Computed values

Within DFT (PBEsol), tetragonal HfTa2C3 (space group No. 139) (remark: doubtful: it includes the strain energy of another functional's geometry) is found to have a heat of formation of -0.79 eV per atom.
Ti6Fe7Al16 (space group Immm) was studied in DFT (PBE), where its heat of formation equals -0.37 eV per atom.
monoclinic Ga2Al2N3As (space group No. 6) was studied in DFT-LDA (remark: doubtful: it includes the strain energy of another functional's geometry), where its heat of formation equals -0.88 eV per atom.
Within PET-OMat-S (machine-learned potential), rhombohedral Al7P4As3 (space group No. 160) is found to have a heat of formation of -0.56 eV per atom.
monoclinic Zr2SnMoTe8 (space group No. 10) was studied in MACE-MPA-0 (machine-learned potential) (remark: not the ground state; doubtful: it includes the strain energy of another functional's geometry), where its heat of formation equals -0.49 eV per atom.
Within DFT (PBE), Ga7N2As5 (space group R3m) is found to have a heat of formation of -0.12 eV per atom.
Within r2SCAN meta-GGA, Nb2RuCo3 (space group P63/mmc) is found to have a heat of formation of -0.10 eV per atom.
Ni2HgSn (space group P6mm) was studied in DFT (PBE), where its heat of formation equals -0.02 eV per atom.
tetragonal AgNiSn (space group No. 139) was studied in PET-OMat-S (machine-learned potential), where its heat of formation equals -0.01 eV per atom.
Within DFT-LDA, hexagonal Cu2NbN2Br (space group No. 187) is found to have a heat of formation of -0.39 eV per atom.
Within vdW-DF, rhombohedral Al2Se2Te (space group No. 166) is found to have a heat of formation of -0.71 eV per atom.
Within r2SCAN meta-GGA, rhombohedral Ru4Ge3Si (space group No. 146) (remark: doubtful: it includes the strain energy of another functional's geometry) is found to have a heat of formation of -0.36 eV per atom.
Within optB88-vdW, B20 MnSi (remark: doubtful: it includes the strain energy of another functional's geometry) is found to have a heat of formation of -0.36 eV per atom. When it is measured, the formation enthalpy is -60 kJ/mol.
Within DFT (PBEsol), FeB-type TiSi (space group Pnma) is found to have a heat of formation of -0.85 eV per atom. When it is measured, the formation enthalpy is -145 kJ/mol (direct reaction calorimetry).
Within optB88-vdW, orthorhombic Al2YN3 (space group No. 71) is found to have a heat of formation of -1.44 eV per atom.
hexagonal Ti6AlSiC4 (space group No. 187) was studied in PW91 (remark: doubtful: it includes the strain energy of another functional's geometry), where its heat of formation equals -0.88 eV per atom.
cubic K3Bi (space group Fm-3m) was studied in PET-OMat-S (machine-learned potential), where its heat of formation equals -0.34 eV per atom. Experiment gives K3Bi (Na3Bi type, P63/mmc) a formation enthalpy of -54.1 kcal/mol, or -0.587 eV/atom (298 K).
HgMg2S2Se (space group P3m1) was studied in DFT-LDA, where its heat of formation equals -0.95 eV per atom.
Within DFT (PBE), orthorhombic HfPtSi2 (space group No. 51) is found to have a heat of formation of -0.61 eV per atom.
Within DFT-LDA, tetragonal NaSr2CBr (space group No. 99) (remark: doubtful: it includes the strain energy of another functional's geometry) is found to have a heat of formation of -0.26 eV per atom.
tetragonal Fe2CoPd (space group No. 123) was studied in MACE-MPA-0 (machine-learned potential), where its heat of formation equals -0.01 eV per atom.
Within revPBE, hexagonal NbP (space group No. 194) is found to have a heat of formation of -0.94 eV per atom.
tetragonal CdSnS2 (space group No. 99) was studied in rev-vdW-DF2, where its heat of formation equals -0.37 eV per atom.
Ag2CdTl (space group Pmm2) was studied in r2SCAN+D3(BJ) (remark: doubtful: it includes the strain energy of another functional's geometry), where its heat of formation equals 0.08 eV per atom.
Within MS2, monoclinic Sr2HfPbO6 (space group No. 12) is found to have a heat of formation of -2.73 eV per atom.
Within DFT (PBEsol), Zr2Ti2Si3Ge (space group Pm) is found to have a heat of formation of -0.88 eV per atom.
Within DFT (PBE), cubic Sr3Co4Si4 (space group No. 217) is found to have a heat of formation of -0.43 eV per atom.
orthorhombic Mg2GeZnO4 (space group No. 38) was studied in DFT (PBEsol) (remark: doubtful: it includes the strain energy of another functional's geometry), where its heat of formation equals -1.82 eV per atom.
Within r2SCAN meta-GGA, AuHg (space group P63/mmc) is found to have a heat of formation of -0.01 eV per atom.
Within DFT-LDA, cristobalite-type AlPO4 (space group No. 82) is found to have a heat of formation of -2.94 eV per atom. When AlPO4 (phase not stated) is measured, the formation enthalpy is -1733.8 kJ/mol (single crystal, 298 K).
monoclinic FeCoSn2 (space group No. 10) was studied in MACE-MPA-0 (machine-learned potential), where its heat of formation equals -0.05 eV per atom.
cubic Zr3TiN4 (space group No. 221) was studied in DFT (PBEsol), where its heat of formation equals -1.91 eV per atom.